Calculations on Cd2AsI [No. 166] (+2% (10-10) biaxial strain) with PET-OMat-S (machine-learned potential) yield a volume of 29 Å³ per atom.

Calculations on Ti5C2N3 [R-3m] with vdW-DF-C09 yield a volume of 10 Å³ per atom.

Calculations on ScGaN2 [P4/mmm] (-2.4% uniaxial strain along [100]) with LDA yield a volume of 10 Å³ per atom.

With EAM (force field), we obtain for Fe3Co5 intermetallic [No. 25] (uniaxial strain ε = +0.75% along [001]) a volume of 11 Å³ per atom.

With MS2, we obtain for Fe2Co5Ni intermetallic [No. 123] a volume of 11 Å³ per atom.

With LDA, we obtain for GeSi2O6 [C222] a volume of 14 Å³ per atom.

Calculations on K2CuAs [Cmcm] (at 4.5 GPa) with PBEsol yield a volume of 24 Å³ per atom.

With PET-MAD-S 1.6 (machine-learned potential), we obtain for lithium iron phosphide (LiFeP) [No. 129] (uniaxial strain ε = +3% along [001]) a volume of 13 Å³ per atom.

Calculations on SnGeSe2 [No. 166] (-3% (11-20) biaxial strain) with PBE yield a volume of 24 Å³ per atom.

With MACE-MPA-0 (machine-learned potential), we obtain for Mn2Fe2PdNi3 intermetallic [No. 47] (uniaxial strain ε = -0.75% along [010]) a volume of 12 Å³ per atom.

Calculations on TiHfCN [No. 156] with PBE yield a volume of 11 Å³ per atom.

Calculations on TiAg intermetallic [No. 129] with LDA yield a volume of 16 Å³ per atom. When TiAg (P4/mmm) is measured, the volume is 17.17 Å³/atom (diffraction).

Calculations on calcium hafnium nickel silicide (CaHfNi4Si4) [No. 12] (uniaxial strain ε = -1% along [100]) with PET-OMat-S (machine-learned potential) yield a volume of 14 Å³ per atom.

With PBE, we obtain for TiBrCl [No. 70] a volume of 23 Å³ per atom.

With PBEsol, we obtain for AuAgSn8 [C222] (-1.5% biaxial strain in the (001) plane) a volume of 25 Å³ per atom.

Calculations on zirconium titanate (ZrTiO4) [No. 65] (-1.6% (100) biaxial strain) with PET-OMAD-S (machine-learned potential) yield a volume of 11 Å³ per atom.

Calculations on scandium lutetium aluminum oxide (Sc2LuAlO6) [No. 187] (uniaxial strain ε = +1.5% along [0001]) with PBEsol yield a volume of 12 Å³ per atom.

With PBE+U, we obtain for CoSiO3 [R-3] a volume of 9 Å³ per atom. When CoSiO3 (Pbca) is measured, the volume is 10.62 Å³/atom (diffraction).

With PBEsol, we obtain for Hg6Si2O7 [C2/m] (-2% biaxial strain in the (010) plane) a volume of 17 Å³ per atom. When unstrained Hg6Si2O7 (C2/m) is measured, the volume is 16.74 Å³/atom (diffraction).

With PBE, we obtain for SnCdSi2O7 [No. 5] (-1.5% (001) biaxial strain) a volume of 12 Å³ per atom.

With MACE-MPA-0 (machine-learned potential), we obtain for Ge2SnTiO6 [No. 123] a volume of 13 Å³ per atom.

With PBE, we obtain for LaPd2 [P6/mmm] (-1% biaxial strain in the (0001) plane) a volume of 23 Å³ per atom.

With PBE, we obtain for polar orthorhombic zirconia a volume of 12 Å³ per atom. Experiment gives it a volume of 11.28 Å³/atom (diffraction).

Calculations on lithium gallate (LiGaO2) [No. 33] (-1% (010) biaxial strain) with PBE yield a volume of 11 Å³ per atom. Experimentally, unstrained LiGaO2 (Pna21) has a volume of 10.75 Å³/atom (diffraction).